Crystal & Symmetry & System & Functional & Remark & Result & experiment \\
\hline
WZ indium arsenide & - & - & PBEsol+D3(BJ) & - & elastic modulus C44 21.06 GPa; VRH Poisson's ratio 0.313; hardness (Vickers, empirical estimate) 3.844 GPa; longitudinal wave velocity of the polycrystalline aggregate 4.066 km/s; v_t (polycrystal) 2.121 km/s; θ_D^el 233.1 K & InAs (F-43m): Poisson's ratio = 0.28 (polycrystal), microindentation hardness = 380 kgf/mm², longitudinal speed of sound = 4.28 km/s, transverse speed of sound = 2.35 km/s, Debye temperature = 248 K \\
In2AsSb & P-4m2 & - & PBEsol+D3(BJ)+SOC & doubtful & elastic modulus C44 28.76 GPa; VRH Poisson's ratio 0.317; hardness (Vickers, empirical estimate) 3.329 GPa; longitudinal wave velocity of the polycrystalline aggregate 3.756 km/s; v_t (polycrystal) 1.943 km/s; θ_D^el 207.7 K & - \\
2H-silicon carbide & - & initial structure: wurtzite & EDIP (force field) & - & elastic modulus C44 142.2 GPa; total-energy difference E − E_P63mc 0.00 meV atom⁻¹; VRH Poisson's ratio 0.225; hardness (Vickers, empirical estimate) 22.99 GPa; longitudinal wave velocity of the polycrystalline aggregate 11.56 km/s; v_t (polycrystal) 6.890 km/s & SiC (phase not stated): Knoop hardness = 2500 kgf/mm² (CVD), longitudinal speed of sound = 11.94 km/s (typical polycrystalline ceramic, density 3.16 g/cm3), transverse speed of sound = 7485 m/s, or 7.485 km/s (ceramic); SiC (α, wurtzite, P63mc): Poisson's ratio = 0.16 \\
Mg4SrSi3 & P4/mmm & - & PET-OMAD-S (machine-learned potential) & - & elastic modulus C44 41.50 GPa; VRH Poisson's ratio 0.205; longitudinal wave velocity of the polycrystalline aggregate 6.342 km/s; v_t (polycrystal) 3.864 km/s; θ_D^el 455.9 K & - \\
W3CrO12 & P4/mmm & - & SevenNet-l3i5 (machine-learned potential) & - & elastic modulus C44 45.66 GPa; VRH Poisson's ratio 0.255; longitudinal wave velocity of the polycrystalline aggregate 6.950 km/s; v_t (polycrystal) 3.984 km/s; θ_D^el 545.5 K & - \\
Zn2Hg2S3Se & R3m & - & MACE-MPA-0 (machine-learned potential) & - & elastic modulus C44 17.22 GPa; VRH Poisson's ratio 0.335; longitudinal wave velocity of the polycrystalline aggregate 3.672 km/s; v_t (polycrystal) 1.829 km/s; θ_D^el 210.6 K & - \\
LaSc2N3 & P-3m1 & - & PET-OMAD-S (machine-learned potential) & - & elastic modulus C44 97.07 GPa & - \\
Hg2CdSTe2 & P3m1 & - & DFT-r2SCAN & - & elastic modulus C44 11.95 GPa; VRH Poisson's ratio 0.362; longitudinal wave velocity of the polycrystalline aggregate 2.986 km/s; v_t (polycrystal) 1.387 km/s; θ_D^el 146.1 K & - \\
W & Im-3m & - & DFT-PBE & - & elastic modulus C44 144.5 GPa & C44 = 151 GPa (bcc, single crystal, 298 K) \\
wurtzite aluminum arsenide & P6_3mc & cell parameters taken from GaAs & MACE-MPA-0 (machine-learned potential) & - & elastic modulus C44 29.26 GPa; VRH Poisson's ratio 0.316; longitudinal wave velocity of the polycrystalline aggregate 5.997 km/s; v_t (polycrystal) 3.111 km/s; θ_D^el 360.9 K & unstrained AlAs (F-43m): Poisson's ratio = 0.27, longitudinal speed of sound = 5.7 km/s (approximate, derived from GaAs/AlAs superlattice line frequencies with elastic model, along growth axis, Raman folded acoustic phonons); unstrained AlAs (cubic, F-43m): Debye temperature = 417 K (300 K) \\
L12 In3Y & - & - & DFT-PBEsol & - & elastic modulus C44 32.18 GPa; VRH Poisson's ratio 0.291; longitudinal wave velocity of the polycrystalline aggregate 3.703 km/s; v_t (polycrystal) 2.010 km/s; θ_D^el 232.2 K & - \\
tellurium-I & - & - & DFT-PBEsol & - & elastic modulus C44 45.56 GPa; VRH Poisson's ratio 0.236; longitudinal wave velocity of the polycrystalline aggregate 3.204 km/s; v_t (polycrystal) 1.884 km/s; θ_D^el 195.7 K & C44 = 32.7 GPa (single crystal), Poisson's ratio = 0.33 (hexagonal), longitudinal speed of sound = 2610 m/s, transverse speed of sound = 1.41 km/s (polycrystal, 98% dense, ultrasonic pulse-echo), Debye temperature = 153 K (trigonal) \\
omega-titanium & - & - & EAM (force field) & - & elastic modulus C44 15.06 GPa; VRH Poisson's ratio 0.363; longitudinal wave velocity of the polycrystalline aggregate 5.843 km/s; v_t (polycrystal) 2.712 km/s; θ_D^el 346.3 K & C44 = 70.5 GPa (300 K, measured polycrystal stiffness); Ti (P63/mmc): Poisson's ratio = 0.32 (commercially pure), longitudinal speed of sound = 5.99 km/s (298 K), transverse speed of sound = 3.125 km/s (polycrystal, 295 K); Ti (α, A3, P63/mmc): Debye temperature = 415 K \\
VLuS4 & I4_1/amd & - & PET-OMat-S+D3(BJ) (machine-learned potential) & - & elastic modulus C44 24.57 GPa; VRH Poisson's ratio 0.347; longitudinal wave velocity of the polycrystalline aggregate 4.723 km/s; v_t (polycrystal) 2.286 km/s; θ_D^el 270.9 K & - \\
Ti2Ta4C3N3 & P-62m & - & SevenNet-l3i5 (machine-learned potential) & - & elastic modulus C44 108.4 GPa & - \\
GaAlN2 & R3m & - & PET-OMat-S (machine-learned potential) & - & elastic modulus C44 98.58 GPa & - \\
MgAu3 & Pm-3m & - & DFT-PBEsol & - & elastic modulus C44 38.95 GPa; VRH Poisson's ratio 0.399; longitudinal wave velocity of the polycrystalline aggregate 3.396 km/s; v_t (polycrystal) 1.394 km/s; θ_D^el 183.0 K & - \\
Pb4SeSTe2 & P4/mmm & - & PET-OMAD-S (machine-learned potential) & - & elastic modulus C44 9.38 GPa; VRH Poisson's ratio 0.296 & - \\
Bi4Sb2Te5Se & P3m1 & - & SevenNet-0+D3(BJ) (machine-learned potential) & - & elastic modulus C44 17.91 GPa & - \\
InGaAl2O6 & R3 & - & MACE-MPA-0 (machine-learned potential) & - & elastic modulus C44 89.41 GPa; VRH Poisson's ratio 0.281; longitudinal wave velocity of the polycrystalline aggregate 7.617 km/s; v_t (polycrystal) 4.203 km/s; θ_D^el 647.8 K & - \\
RuNiAgAl & F-43m & - & DFT-PBE & - & elastic modulus C44 76.69 GPa; isotropically averaged Drude plasma energy 4.182 eV; (ρλ)_avg over directions 8.323 10⁻¹⁶ Ω m²; VRH Poisson's ratio 0.387 & - \\
Y2SSe2 & P-6m2 & - & MACE-MPA-0 (machine-learned potential) & - & elastic modulus C44 6.99 GPa & - \\
LaAl2GaO6 & R3 & - & MACE-MPA-0 (machine-learned potential) & - & elastic modulus C44 62.32 GPa; VRH Poisson's ratio 0.307; longitudinal wave velocity of the polycrystalline aggregate 7.187 km/s; v_t (polycrystal) 3.791 km/s; θ_D^el 572.6 K & - \\
TiLi8O6 & P6_3cm & - & rigid-ion Morse (force field) & - & elastic modulus C44 41.49 GPa; VRH Poisson's ratio 0.338; longitudinal wave velocity of the polycrystalline aggregate 8.240 km/s; v_t (polycrystal) 4.081 km/s; θ_D^el 637.9 K & - \\